{"compound": "monoclinic ordered Na0.5Li1.5BF5", "space_group": "C2/m", "system": "under biaxial strain of +0.5% in the (001) plane", "method": "HSE06", "calculated band gap [eV]": 9.55}
{"compound": "trigonal ordered Cd0.75Zn0.25S0.75Te0.25", "space_group": "P3m1", "system": "under biaxial strain of -1.5% in the (0001) plane", "method": "r²SCAN", "remark": "doubtful: the gap is so narrow that the bands may be crossed or inverted", "calculated band gap [eV]": 0.09}
{"compound": "monoclinic YTlTeS", "space_group": "C2/m", "method": "PBE0@PBE", "calculated band gap [eV]": 2.75}
{"compound": "monoclinic CaNb2O6", "space_group": "C2/m", "system": "in the SrNb2O6 lattice", "method": "HSE06", "calculated band gap [eV]": 5.23}
{"compound": "orthorhombic Sr2Mg2HfScAu4", "space_group": "C222", "method": "HSE06", "calculated band gap [eV]": 0.00}
{"compound": "TiGaB", "space_group": "P-6m2", "system": "+1% biaxial strain in the (0001) plane, other dimensions held", "method": "PBEsol", "calculated band gap [eV]": 0.00}
{"compound": "trigonal LiRhS2", "space_group": "P-3m1", "method": "HSE06", "calculated band gap [eV]": 1.90}
{"compound": "monoclinic ordered AlTe0.5Se0.5", "space_group": "C2", "method": "HISS", "calculated band gap [eV]": 0.00}
{"compound": "cubic MgTiCuZn", "space_group": "F-43m", "system": "external pressure of 10 GPa", "method": "r²SCAN", "calculated band gap [eV]": 0.00}
{"compound": "In5P2As3", "space_group": "Cm", "system": "at 1.5 GPa", "method": "HSE06", "calculated band gap [eV]": 0.89, "lab value": "In5P2As3 (alloy, F-43m): band gap = 0.79 eV (film, 77 K, photoluminescence)"}
{"compound": "tetragonal WNbMoAl", "space_group": "P4mm", "system": "in the TiNbMoAl lattice", "method": "HSE06", "calculated band gap [eV]": 0.00}
{"compound": "Zr6MoSn", "space_group": "Pm-3", "method": "PBEsol", "calculated band gap [eV]": 0.00}
{"compound": "CaLa2Ga", "space_group": "P4mm", "method": "HISS", "calculated band gap [eV]": 0.00}
{"compound": "rhombohedral MgScCuAg3", "space_group": "R3m", "method": "LDA", "calculated band gap [eV]": 0.00}
{"compound": "tetragonal ordered Cd0.6Zn0.4Te", "space_group": "I-4m2", "method": "DD-RSH-CAM", "calculated band gap [eV]": 1.99, "lab value": "Cd0.6Zn0.4Te (alloy, F-43m): band gap = 1.84 eV (film, 4.5 K, exciton photoluminescence plus binding energy)"}
{"compound": "rhombohedral CsTlPb2Cl6", "space_group": "R3", "method": "r²SCANh", "calculated band gap [eV]": 3.67}
{"compound": "trigonal CdHgZn4Se6", "space_group": "P3m1", "method": "r²SCAN", "calculated band gap [eV]": 0.67}
{"compound": "cubic Ta6AlSn", "space_group": "Pm-3", "method": "rSCAN", "calculated band gap [eV]": 0.00}
{"compound": "trigonal Zr3Pt2", "space_group": "P-3m1", "method": "PBEsol", "calculated band gap [eV]": 0.00}
{"compound": "tetragonal KP3", "space_group": "I4/mcm", "method": "PBEsol+SOC", "calculated band gap [eV]": 1.12}
{"compound": "rhombohedral Ca2Rh3As", "space_group": "R-3m", "system": "under biaxial strain of +1% in the (0001) plane", "method": "HSE12s", "calculated band gap [eV]": 0.00}
{"compound": "rhombohedral Na2Li2CaP2", "space_group": "R-3m", "system": "uniaxial [1-100] strain of -2.4%, laterally clamped", "method": "HSE06", "calculated band gap [eV]": 1.80}
{"compound": "orthorhombic LiAl2TaO6", "space_group": "Pnnm", "method": "DD-r²SCANH", "calculated band gap [eV]": 6.64}
{"compound": "MgMoCu2", "space_group": "P4/mmm", "method": "LAK", "calculated band gap [eV]": 0.00}